Computed values

| compound | space group | system | method | remark | maximum zone-center phonon frequency (no LO-TO splitting) [cm-1] | lab value |
|---|---|---|---|---|---|---|
| TiTa$_{2}$Mo$_{3}$ | No. 35 | - | GGA-PBEsol | without LO-TO splitting | 253 | - |
| CaMnSn | No. 129 | - | MACE-MPA-0 (machine-learned potential) | not the ground state; without LO-TO splitting | 160 | - |
| stannite-type Cu$_{2}$CdSnS$_{4}$ | - | uniaxial strain ε = +2.4% along [001] | r²SCAN | without LO-TO splitting | 342 | - |
| α-quartz GeO$_{2}$ | No. 152 | (0001)-plane biaxial strain: +3%, cell clamped out of plane | r²SCAN | without LO-TO splitting | 950 | unstrained GeO2 (P3121): highest zone-centre phonon 960 cm⁻¹ (Raman) |
| Ca$_{2}$PtAu | No. 123 | - | HSE | without LO-TO splitting | 243 | - |
| PdPt$_{3}$Te$_{4}$ | No. 12 | - | r²SCAN | without LO-TO splitting | 160 | - |
| Hg$_{3}$Zn$_{5}$S$_{5}$Se$_{3}$ | No. 156 | under biaxial strain of +2.4% in the (0001) plane | r²SCAN | without LO-TO splitting | 325 | - |
| Li2ScTlS2Se2 | P1 | -2.25% uniaxial strain along [010], other dimensions held | PET-MAD-S 1.6 (machine-learned potential) | without LO-TO splitting | 385 | - |
| Pd3Zn | I4/mmm | - | HSE12s | without LO-TO splitting | 213 | - |
| Ti$_{4}$AuC$_{2}$S | No. 187 | - | GGA-PBEsol | without LO-TO splitting | 630 | - |
| RhNiZn$_{2}$ | No. 123 | - | MACE-MPA-0 (machine-learned potential) | without LO-TO splitting | 242 | - |
| ScAg2Sb | P4/mmm | - | PET-OMAD-S (machine-learned potential) | without LO-TO splitting | 238 | - |